Simulation summary

Formula  Space group  System  Theory  Remark  Result  observed
WSSe  R3m, no. 160  (0001) plane strained biaxially by +1.5%, remaining dimensions unchanged  PBE0@PBE  -  theoretical band gap 1.92 eV  WSSe (R3m): optical gap = 1.84 eV (film, 1 layer, photoluminescence band centre)
SnWS4  P-6m2, no. 187  -  HSE  -  theoretical band gap 0.52 eV  -
Hg2SSe  P3m1  on the lattice of Cd2SSe  GGA-PBEsol  -  lowest optical phonon at the zone centre (negative if imaginary) 17.98 cm⁻¹  -
MgKSb  P4/nmm, no. 129  under biaxial strain of -1.5% in the (001) plane  PET-MAD-S 1.6 (machine-learned potential)  -  energy relative to the unstrained cell 2.322 meV/atom; mean in-plane stress, positive in tension -0.797 GPa  -
rock-salt AlAs  Fm-3m  +3% biaxial strain in the (001) plane, other dimensions held  GGA-PBEsol  -  mean distance to the nearest neighbour 2.626 Å; shortest distance from As to its first shell of neighbours 2.626 Å; longest distance from As to its first shell of neighbours 2.704 Å  -
NbZr2CN2  Cm, no. 8  Cm ordering, 67% unlike pairs  LDA  doubtful: it includes the strain energy of another functional's geometry  formation energy -1.35 eV/atom  -
ReFe3O6  P2_1/c, no. 14  -  PBE+U  -  formation energy -1.67 eV/atom  -
PbZnS2  P-6m2  -  rev-vdW-DF2  -  formation energy -0.49 eV/atom  -
HfZrO4 (hafnium zirconate)  P2_1, no. 4  under biaxial strain of -2.4% in the (001) plane  GGA-PBEsol  -  volume 11.2 Å³/atom  -
AgCoHfF7  Cmcm  -  PBE+U  -  largest spin moment on one atom 2.800 μB  -
SnTaSe4  P2/m, no. 10  -  PBE+D3(BJ)  -  volume 24.2 Å³/atom  -
BaSrTi2O6 (BST 50/50)  Pm, no. 6  under biaxial strain of +1.6% in the (100) plane  GGA-PBE  -  hole mass (harmonic mean over directions) 1.225 m_e  -
In2GaAlO6  P-6m2  -  WC  -  hole mass (harmonic mean over directions) 1.782 m_e  -
Ga2TeSe  R3m, no. 160  at a pressure of 1 GPa  HSE06@PBE  -  theoretical band gap 0.72 eV  GaTe0.5Se0.5 (alloy, monoclinic, C2/m): band gap = 1.8 eV (nanostructure, photoluminescence)
Zn2TeSe  P-4m2, no. 115  under biaxial strain of -0.5% in the (100) plane  HSE06@PBE  -  theoretical smallest direct gap 1.698 eV  unstrained ZnSe0.5Te0.5 (alloy, F-43m): band gap = 2.12 eV
In2PAs  P3m1, no. 156  -  GFN1-xTB (tight binding)  -  volume 27.2 Å³/atom  -
Mo4Se5Te3  Pm, no. 6  -  r²SCAN+D3(BJ)  -  lattice constant a 5.860 Å; lattice constant b 3.388 Å; lattice constant c 13.57 Å; density 7.161 g/cm³; mean distance to the nearest neighbour 2.573 Å; β of the conventional cell 90.85 °  -
HgCd3STe3  Pm, no. 6  -  revPBE+D3(BJ)  -  theoretical band gap 0.00 eV  -
InLiCs2Cl6  P4/mmm, no. 123  (001) plane strained biaxially by +1.6%, remaining dimensions unchanged  GGA-PBEsol  -  mean distance to the nearest neighbour 2.713 Å; shortest distance from In to its first shell of neighbours 2.397 Å; longest distance from In to its first shell of neighbours 2.611 Å  -
AlFeLa2O6  C2/m, no. 12  -  revPBE  doubtful: it includes the strain energy of another functional's geometry  formation energy -2.60 eV/atom  -
CrNbN2  P3m1, no. 156  -  GGA-PBEsol  -  volume 11.4 Å³/atom  -
IrCu  Cmmm  -  GGA-PBE  -  formation energy 0.19 eV/atom  -
KB2C6  Amm2, no. 38  under uniaxial strain of +1.5% in the [010] direction, other dimensions fixed  GGA-PBE  -  density of states within about 0.2 eV of the Fermi level 0.229 states/eV per atom; uniaxial stress, positive in tension 5.460 GPa  -
SnNbSr2O6  I4/m, no. 87  -  SevenNet-0 (machine-learned potential)  -  volume 13.8 Å³/atom  -
Mn2CoNiSb2  R3m  at 3 GPa  GGA-PBEsol  -  volume 15.7 Å³/atom  -
Ge (germanium)  -  at a pressure of 2.5 GPa  GFN1-xTB (tight binding)  -  enthalpy relative to the R-3 structure -121.8 meV/atom  -
SbAlP2  Cm  -  HSE06@PBE  -  theoretical band gap 0.85 eV  -
Ga3InO6  Cm, no. 8  -  GFN1-xTB (tight binding)  -  volume 11.9 Å³/atom  -
MoSnO4F2  Pmmm, no. 47  -  PET-OMAD-S (machine-learned potential)  -  bulk modulus 144 GPa  -
SbNb2BiO10  Pm, no. 6  -  PET-OMAD-S (machine-learned potential)  -  lowest optical phonon at the zone centre (negative if imaginary) -64.65 cm⁻¹  -
GaCuNiTi  P4mm, no. 99  -  MACE-MPA-0 (machine-learned potential)  -  bulk modulus 123 GPa  -
InAuSbCl  R3m, no. 160  at a pressure of 1.5 GPa  AM05  -  density of states within about 0.2 eV of the Fermi level 0.458 states/eV per atom; mean Fermi velocity 6.177 10⁵ m/s  -